First-principles data

compound & symmetry & case & method & remark & result & measured \\
\hline
AgInS2 & P3m1 & - & r2SCAN & - & mass density 4.787 g/cm³; average nearest-neighbor distance 2.461 Å; length of lattice vector a 4.112 Å; c-axis lattice parameter 6.793 Å; mean distance d$_{avg}$ of the 4 nearest atoms from the S site 2.531 Å & AgInS2 (chalcopyrite, I-42d): density 5 g/cm³ (low-temperature form) \\
Al$_{2}$Se$_{2}$S & Cm & - & r2SCAN+D3(BJ) & - & atomic volume 21.7 Å3/atom & - \\
BaSrZn3O5 & Amm2 & - & PBEsol & - & ΔH$_{f}$ -1.79 eV atom⁻¹ & - \\
La$_{5}$YMo$_{2}$O$_{12}$ & P1 & - & r2SCAN & not the ground state & total magnetic moment per atom 0.30 μB per atom & - \\
Ta & Im$\bar{3}$m & +2.4% [111] uniaxial strain & HISS+SOC & - & atomic volume 18.3 Å3/atom & unstrained Ta (Im-3m): volume 18.01 Å³/atom (diffraction) \\
Nb$_{4}$VCrMn$_{6}$ & I4/mmm & - & GAM & - & density of states within about 0.4 eV of the Fermi energy 0.933 states/eV per atom & - \\
TlMgGaI$_{2}$Br$_{4}$ & C2 & - & HSE06 & - & calculated energy band gap 2.76 eV & - \\
Sc$_{2}$Pt$_{4}$Cu$_{2}$B & I4/mmm & - & LDA & - & density of states within about 0.2 eV of the Fermi energy 0.562 states/eV per atom & - \\
anticotunnite Li$_{2}$S & - & (100)-plane biaxial strain: -1.5%, cell clamped out of plane & r2SCAN & - & calculated lowest direct bandgap 4.732 eV & - \\
MgNiO$_{2}$ & I4$_{1}$/amd & - & AM05 & not the ground state & calculated energy band gap 0.00 eV & - \\
VHfTaC$_{3}$ & P$\bar{3}$m1 & - & PBEsol & - & elastic stiffness constant C$_{33}$ 545.2 GPa; elastic stiffness constant C$_{44}$ 239.5 GPa; VRH Poisson's ratio 0.210; longitudinal acoustic velocity (polycrystalline average) 7.082 km/s; polycrystalline transverse sound velocity 4.290 km/s; Debye temperature Θ$_{D}$ from the average sound velocity 642.2 K & - \\
Ba$_{2}$P & I4$_{1}$/amd & - & HSE06 & - & elastic stiffness constant C$_{33}$ 20.43 GPa; elastic stiffness constant C$_{44}$ 9.28 GPa; VRH Poisson's ratio 0.258; longitudinal acoustic velocity (polycrystalline average) 3.096 km/s; polycrystalline transverse sound velocity 1.768 km/s; Debye temperature Θ$_{D}$ from the average sound velocity 160.0 K & - \\
Ag$_{2}$CuPSe$_{4}$ & I$\bar{4}$ & - & r2SCAN & - & average electron effective mass 0.10 m_0 & - \\
cinnabar HgTe & - & - & r2SCAN & - & atomic volume 32.8 Å3/atom & HgTe (F-43m): volume 33.85 Å³/atom (diffraction) \\
AgGa$_{2}$PSe$_{2}$ & I$\bar{4}$m2 & - & HLE17 & - & average electron effective mass 0.13 m_0 & - \\
LaLuCu$_{2}$O$_{2}$Se$_{2}$ & P4mm & uniaxial ε_[100] = -2.4%, ε$_{⊥}$ = 0 & r2SCAN+D4 & without LO-TO splitting & highest Γ-point phonon frequency 519 1/cm & - \\
LuCuGa & P6$_{3}$/mmc & - & LDA & - & calculated energy band gap 0.00 eV & - \\
Al3NPAs & Imm2 & -0.5% uniaxial strain along [010] & PET-OMat-S (machine-learned potential) & - & atomic volume 17.4 Å3/atom & - \\
MgAl$_{2}$Se$_{4}$ & I$\bar{4}$ & - & LDA & - & ΔH$_{f}$ -0.97 eV atom⁻¹ & - \\
cubic antiperovskite Ca3GeO & Pm-3m & -0.75% uniaxial strain along [001] & r2SCAN & without LO-TO splitting & highest Γ-point phonon frequency 364 1/cm & - \\
TaCu$_{2}$Al$_{3}$ & P4/mmm & cell parameters taken from TaCu$_{2}$Zn$_{3}$ & PBEsol & - & ρ$_{0λ}$ along c 14.79 10⁻¹⁶ Ω m² & - \\
Pb$_{3}$SnSeTe$_{3}$ & P4/mmm & (001) plane strained biaxially by +1% & HISS+SOC & - & calculated energy band gap 0.41 eV & - \\
Ca$_{4}$ZnO$_{5}$ & I4 & - & HSE06 & - & ΔH$_{f}$ -2.64 eV atom⁻¹ & - \\
SnSi$_{7}$ & P$\bar{4}$m2 & (001) plane strained biaxially by +1% & PBEsol & - & atomic volume 21.8 Å3/atom & - \\
VTa$_{4}$ & R$\bar{3}$m & - & r2SCAN & - & density of states within about 0.2 eV of the Fermi energy 1.404 states/eV per atom; Drude ħω_p (rms average over x, y and z) 6.859 eV; Drude ħω_p (ab-plane component) 6.789 eV; Drude plasma energy ħω_p along the c axis 6.995 eV; direction-averaged ρλ 5.318 10⁻¹⁶ Ω m²; ρλ perpendicular to the c-axis 5.372 10⁻¹⁶ Ω m² & - \\
Y$_{2}$CuIn & P4/mmm & - & PET-OMAD-S (machine-learned potential) & - & bulk modulus K 64 GPa & - \\
CuH$_{2}$N & P$\bar{4}$2$_{1}$m & - & HSE06+D3(BJ) & doubtful: it relaxed to a cell whose proportions differ from the given one's by over 8% & calculated lowest direct bandgap 1.663 eV & - \\
LaSi2Al2 & I4/mmm & on the lattice of LaGa2Al2 & PBEsol & - & ρ$_{0λ}$ along c 7.697 10⁻¹⁶ Ω m² & - \\
La$_{2}$CdCuSi$_{2}$ & P$\bar{6}$m2 & - & PBEsol & - & density of states within about 0.2 eV of the Fermi energy 0.841 states/eV per atom; modulus of rigidity (Hill average) 38.60 GPa; VRH-averaged elastic modulus E 99.52 GPa; elastic stiffness constant C$_{11}$ 156.6 GPa; elastic stiffness constant C$_{12}$ 56.29 GPa; elastic stiffness constant C$_{13}$ 60.51 GPa & - \\
InGa3Te3S & P3m1 & +2% biaxial strain in the (0001) plane & r2SCAN+D3(BJ) & - & atomic volume 30.3 Å3/atom & - \\
La$_{4}$Pt$_{2}$CuAg$_{5}$ & Fmm2 & - & PET-OMat-S (machine-learned potential) & - & ΔH$_{f}$ -0.50 eV atom⁻¹ & - \\
WNi4 & I4/m & - & SCAN & doubtful: it includes the strain energy of another functional's geometry & ΔH$_{f}$ -0.06 eV atom⁻¹ & - \\